DFT results

Compound; Symmetry; Case; Functional; Result; experimental value
ZrNbC2; P4/mmm, tetragonal; -; DFT-PBEsol; "electronic DOS in a window of about ±0.2 eV centered on the Fermi energy 0.318 states/eV per atom; Fermi velocity averaged over the Fermi surface 6.604 10⁵ m/s; arithmetic mean of the Voigt and Reuss shear moduli 202.6 GPa; polycrystalline Young's modulus (Hill) 489.0 GPa; elastic stiffness coefficient c11 528.6 GPa; elastic stiffness coefficient c12 187.7 GPa"; Zr0.5Nb0.5C (alloy, Fm-3m): Young's modulus = 451 GPa (before irradiation)
SbTe2; -; ultrathin sheet; DFT-PBEsol; electronic DOS in a window of about ±0.2 eV centered on the Fermi energy 0.685 states/eV per atom; -
CoAgCu2; Pmm2; -; DFT-r2SCAN; "electronic DOS in a window of about ±0.2 eV centered on the Fermi energy 0.863 states/eV per atom; Fermi velocity averaged over the Fermi surface 2.940 10⁵ m/s; near-E_F spin polarization -65.47 %; maximum spin magnetic moment on a single atom 1.804 μB"; -
L12-ordered CoPd3; -; -; DFT-PBE; "electronic DOS in a window of about ±0.2 eV centered on the Fermi energy 1.516 states/eV per atom; Fermi velocity averaged over the Fermi surface 2.545 10⁵ m/s; near-E_F spin polarization -64.77 %; maximum spin magnetic moment on a single atom 1.999 μB"; CoPd3 (alloy, Fm-3m): ordered moment = 2 μB (for Co, neutron diffuse scattering)